Formula; Symmetry; Functional; Remark; Volume [A^3/atom]; expt.
TiV2Ir; Ama2; PET-OMAD-S (machine-learned potential); -; 13.8; -
IrRh₂Pt; No. 166; r2SCAN; -; 14.2; -
Ta3Nb3S8; Pm; PET-MAD-S 1.6 (machine-learned potential); -; 19.3; -
Nb11Mo; Cmmm; PET-OMAD-S (machine-learned potential); -; 17.3; -
Pt₃Ag₅; No. 65; r2SCAN; -; 16.4; -
MgGaAlSe₂S₂; No. 5; HSE06; -; 23.7; -
K₂CaSn₂S₄; No. 12; r²SCAN+rVV10; -; 29.7; -
ordered Hf₂Fe₂IrRhAl₀.₅In₁.₅; No. 42; PET-OMat-S (machine-learned potential); -; 15.8; -
BaHAt; No. 129; PET-MAD-S 1.6 (machine-learned potential); -; 31.6; -
NbSnSe₄; No. 12; optB88-vdW; -; 25.8; -
bct elemental silicon; No. 139; PBEsol; -; 21.3; Si (Fd-3m): volume 20.02 Å³/atom (298 K, diffraction)
FrNa₂AsS₄; No. 121; HSE06; -; 29.4; -
ZrTaTiWC₄; No. 8; BEEF-vdW; -; 11.2; -
PdS (palladium monosulfide); No. 131; PET-MAD-S 1.6 (machine-learned potential); -; 18.8; PdS (P42/m): volume 17.08 Å³/atom (diffraction)
Ba₂CaRuO₆; No. 225; HSEsol; not the ground state; 14.0; -
ZrTa2MoSi2; Fmm2; PBEsol; -; 16.1; -